Simulation summary

Crystal  Symmetry  System  Method  Remark  Result
MgF2  Pa-3  -  a hybrid's calculation of manganese's light (HSE06 ΔSCF on r2SCAN+U's structure, scaled to measurement)  -  Mn²⁺ photoluminescence (PL) energy 2.196 eV
BaMo3Se3  P63/m  -  DFT (r2SCAN)  -  atomic volume 23 Å³/atom
CdHg₄TeS₄  #119  face: (1 1 10)  r2SCAN+rVV10  -  area fraction of {1 1 10} facets in the Wulff shape 24.5 %
BaIn2Te4  Cccm  Zn on In's site  the study of a defect (r2SCAN+rVV10, against HSE06's band edges, with one trapped carrier's self-interaction removed)  -  defect formation energy (DFE) with EF at the center of the band gap, under defect-favoring growth conditions 0.56 eV
ZrRhGe  Pnma  -  RPBE  −1.49 eV on another face  CO adsorption energy (RPBE) -1.728 eV
AgMoO2(AsO4)  P212121  -  DD-r2SCANH with spin-orbit coupling  -  lowest direct band-to-band transition energy minus band gap in DD-r2SCANH 0.02 eV
Mn2Co3Si  Cmmm  -  DFT (r2SCAN)  -  largest atomic magnetic moment 3.30 Bohr magnetons; net magnetization 1.59 T; spin polarization ratio at the Fermi energy (absolute value) 71 %; FM stabilisation energy against the most favourable competing order 41 meV per magnetic atom
Ca₄SrO₅  #166  -  hybrid DFT (HSE06)  -  theoretical band gap Eg 5.0 eV
Tl2Ag2GeTe4  Fmm2  (010) surface  r2SCAN+rVV10  -  specific surface energy 0.3 J/m²
HfCd₈Hg₃Se₁₂  #1  -  r2SCAN+rVV10  -  mass per unit volume 6.35 g/cm³; decomposition energy (negative if stable) 123 meV/atom; E_coh per atom 2.76 eV/atom
(104)-oriented Cu₂ThGe₂ surface  #139  -  DFT-PBEsol  -  specific surface energy 1.2 J/m²
HgCu₂GeTe₃S  #8  -  DFT (r2SCAN)  -  mass per unit volume 6.44 g/cm³; decomposition energy (negative if stable) 38 meV/atom; E_coh per atom 2.92 eV/atom
Mg6HfS8  Fm-3m  (210) surface  DFT (r2SCAN)  -  specific surface energy 0.8 J/m²
L12 Pd₃Ni  -  -  DFT (r2SCAN)  -  atomic volume 14 Å³/atom
CaSr₃O₄  #65  -  DFT (r2SCAN)  -  heat of formation -3.0 eV/atom
Sb₄Te₃Se₃  #160  -  rev-vdW-DF2  -  heat of formation -0.2 eV/atom
Zr₂ScN₃  #71  -  r2SCAN+rVV10  -  shear modulus G 176 GPa; E 429 GPa
alpha-Ga₄GeO₈  #12  -  r2SCAN+rVV10  -  heat of formation -2.1 eV/atom
(110)-oriented L21 InCu₂Ce surface  -  -  DFT (r2SCAN)  -  specific surface energy 1.2 J/m²
(001)-oriented Zn₄CsAs₃ surface  #123  -  the study of adsorption in HSE06 (starting from r2SCAN's structures)  -  CO adsorption energy (HSE06) -0.09 eV
Sc3Mg2Os  P-3m1  (01-11) surface  DFT (r2SCAN)  -  E_vac − EF 3.3 eV
ZnY₃C₃  #51  -  r2SCAN+rVV10  -  bulk elastic modulus 84 GPa
B2 BePd  #221  neutral vacancy on the Be sublattice  DFT (r2SCAN)  -  total magnetic moment change ΔM upon vacancy formation 0.00 Bohr magnetons
Pd₃Co₄  #139  -  DFT (r2SCAN)  -  shear modulus G 84 GPa; E 219 GPa